{"compound": "MoP", "space_group": "#62", "method": "DFT-r2SCAN", "centre of the filled Mo d states [eV]": -3.24}
{"compound": "FeTiTaO6", "space_group": "P-421m", "method": "DFT-PBE", "volume [Å³/atom]": 11.1}
{"compound": "CsCaSb", "space_group": "P63/mmc", "method": "DFT-PBE", "computed least direct gap [eV]": 0.52}
{"compound": "NaHSe", "space_group": "#40", "method": "DFT-HSE06", "computed band gap [eV]": 3.69}
{"compound": "NbLaO₄", "space_group": "#88", "measured": "NbLaO4 (monoclinic fergusonite, C2/c): band gap = 4.35 eV (powder, UV-vis diffuse reflectance)", "method": "DFT-PBE", "computed band gap [eV]": 4.14}
{"compound": "BaSiN2", "space_group": "Cmce", "method": "r2SCAN+rVV10", "bulk modulus [GPa]": 108}
{"compound": "ZnPtK₂", "space_group": "#164", "method": "r2SCAN+rVV10", "magnetic moment [μB/atom]": 0.00}
{"compound": "Ga₈Rh₃Np₃", "space_group": "#44", "method": "DFT-r2SCAN", "magnetic moment [μB/atom]": 0.00}
{"compound": "SbIBr₂Cl₆", "space_group": "#5", "method": "r2SCAN+D4", "density [g/cm³]": 2.90, "energy above competing phases [meV/atom]": 21}
{"compound": "MnSr₄O₅", "space_group": "#166", "method": "r2SCAN+U", "computed band gap [eV]": 2.72}
{"compound": "Li3Mn2ZnP3", "space_group": "Imm2", "method": "r2SCAN+rVV10", "density [g/cm³]": 3.33, "energy above competing phases [meV/atom]": 36, "cohesive energy [eV/atom]": 3.36}
{"compound": "ZnCu₂SrO₄", "space_group": "#107", "method": "DFT-r2SCAN", "magnetic moment [μB/atom]": 0.00}
{"compound": "Ga₂TlClF₆", "space_group": "#7", "method": "DFT-HSE06", "computed band gap [eV]": 4.91}
{"compound": "WCu₄Se₅", "space_group": "#82", "method": "DFT-HSE06", "computed least direct gap [eV]": 1.89}
{"compound": "ZnLi₂GeSe₄", "space_group": "#7", "method": "DFT-r2SCAN", "magnetic moment [μB/atom]": 0.00}
{"compound": "Ni₂NaS₂", "space_group": "#139", "system": "double counting: fixed, kelvin: 600", "method": "PBEsol+DMFT at 600 K with a fixed double counting, paramagnetic", "paramagnet's gap by DMFT [eV]": 0.0, "mass enhancement by DMFT": 1.7, "electronic heat capacity coefficient γ by DMFT, per formula unit [mJ/(mol K²)]": 20.4, "paramagnet's largest lasting local moment along one axis by DMFT [μB]": 0.3, "largest instantaneous local moment along one axis by DMFT [μB]": 1.07}
{"compound": "Ni4BeAs", "space_group": "Pmn21", "method": "DFT-r2SCAN", "computed band gap [eV]": 0.00}
{"compound": "MgInF3", "space_group": "Pm-3m", "method": "r2SCAN+rVV10", "magnetic moment [μB/atom]": 0.00}
{"compound": "CoEuCa₂O₅", "space_group": "#99", "method": "DFT-r2SCAN", "magnetic moment [μB/atom]": 0.67}
{"compound": "CaCoOS", "space_group": "P63mc", "method": "DFT-r2SCAN", "computed least direct gap [eV]": 1.30}
{"compound": "Rh₆Nb₂B", "space_group": "#139", "method": "DFT-r2SCAN", "density [g/cm³]": 10.90, "energy above competing phases [meV/atom]": 22, "cohesive energy [eV/atom]": 6.30, "states at Fermi level [per eV per atom]": 0.55}
{"compound": "Li₆B₅", "space_group": "#187", "method": "DFT-PBE", "density [g/cm³]": 1.46, "energy above competing phases [meV/atom]": 4, "cohesive energy [eV/atom]": 3.90, "states at Fermi level [per eV per atom]": 0.11}
{"compound": "UO₃", "space_group": "#12", "measured": "UO3 (phase not stated): density = 7.29 g/cm³ (288 to 298 K)", "method": "DFT-r2SCAN", "density [g/cm³]": 7.17, "energy above competing phases [meV/atom]": 14, "cohesive energy [eV/atom]": 6.72}
{"compound": "BaNaSb", "space_group": "#189", "method": "the RPA on formation and cohesion (on PBEsol's orbitals)", "formation energy by the RPA [eV per atom]": -1.02, "cohesive energy by the RPA [eV per atom]": 2.84}
{"compound": "AgTlSe", "space_group": "#216", "method": "r2SCAN+rVV10", "magnetic moment [μB/atom]": 0.00}
{"compound": "LaBiTe3", "space_group": "R-3m", "method": "DFT-HSE06", "computed least direct gap [eV]": 1.23}
{"compound": "GaPdCa", "space_group": "#62", "method": "DFT-r2SCAN", "volume [Å³/atom]": 20.1}
{"compound": "CrCaO₂", "space_group": "#123", "method": "r2SCAN+U", "computed band gap [eV]": 1.24}
{"compound": "V₃TiLi₃O₈", "space_group": "#166", "method": "r2SCAN+U", "formation energy [eV/atom]": -2.61}
{"compound": "MnCuF₄", "space_group": "#1", "method": "r2SCAN+U", "largest atomic moment [μB]": 4.19, "magnetisation [T]": 0.62, "lead of parallel spins over the best other order [meV per magnetic atom]": -50}
{"compound": "Fe₄BaO₇", "space_group": "#149", "method": "r2SCAN+U fit to orders", "magnon bandwidth by the fit to orders [meV]": 134, "Curie-Weiss temperature by the fit to orders [K]": -1172, "magnon speed by the fit to orders [km/s]": 29.9, "mean-field Néel temperature by the fit to orders [K]": 1109}
{"compound": "Mn₂Mg₂Sr₂Ge₃", "space_group": "#107", "method": "DFT-r2SCAN", "magnetic moment [μB/atom]": 0.00}